DFT results

AgSb2Se6 (space group P-31m), (2-1-11) surface | r2SCAN+rVV10 | surface energy per unit area 0.32 J/m²
Hf2Ni(100) (space group I4/mcm, no. 140), ISPIN = 1 | r2SCAN meta-GGA | vacuum work function 3.82 eV
Zn2PI (space group I-42d, no. 122) | the study of doping limits (r2SCAN, against HSE06's band edges) | p-type doping limit relative to the valence band maximum 0.54 eV | n-type Fermi-level pinning position below the conduction band edge 0.92 eV | doping limit (lesser of n-type and p-type) 0.54 eV
Cs3TlLa4Ta4WO21 (space group Pm, no. 6) | DFT (PBEsol) | V/N 18.0 Å³ per atom
K2Zn2Ga7P9 (space group Imm2, no. 44) | HSE06 hybrid DFT | theoretical smallest direct gap 2.11 eV
LaNi2Si2 (space group I4/mmm, no. 139) | r2SCAN meta-GGA | shear modulus 64 GPa | modulus of elasticity 163 GPa
Co2Ga3 (space group P-3m1, no. 164) | r2SCAN meta-GGA | density 8.06 g/cc | decomposition energy (negative if stable) 33 meV per atom | cohesive energy 3.76 eV atom⁻¹ | DOS(EF) 0.62 per eV per atom
Ba2Sc12Pd10CuSb12S2 (space group P-4m2, no. 115) | r2SCAN meta-GGA | magnetic moment 0.00 μB per atom
ordered CuIn0.75Al0.25Se2 (space group P1, no. 1) | r2SCAN+rVV10 | density 5.56 g/cc | decomposition energy (negative if stable) 3 meV per atom | cohesive energy 3.70 eV atom⁻¹
Ru4ZnAl2Sn (space group P4/mmm), (211) surface | r2SCAN+rVV10 | surface energy per unit area 2.55 J/m²
copper zinc silicon selenide (Cu2ZnSiSe4) (space group I-42m, no. 121) | r2SCAN meta-GGA | K0 72 GPa
barium aluminum tantalate (Ba2AlTaO6) (space group P6_3mc, no. 186) | HSE06 hybrid DFT | formation energy from the elements -3.10 eV atom⁻¹
Ba5Sc2NbO9Br2 (space group P4mm, no. 99) | r2SCAN meta-GGA | formation energy from the elements -3.17 eV atom⁻¹
Mg4Zn2As2Te3 (space group R-3m, no. 166) | HSE06 hybrid DFT | theoretical band gap Eg 1.14 eV
cadmium tin diarsenide (CdSnAs2) (space group Pbam, no. 55) | r2SCAN+rVV10 | theoretical band gap Eg 0.13 eV; vs experimental value: CdSnAs2 (I-42d): band gap 0.26 eV
MoIr2Pt6 (space group P-31m, no. 162) | r2SCAN meta-GGA | shear modulus 112 GPa | modulus of elasticity 299 GPa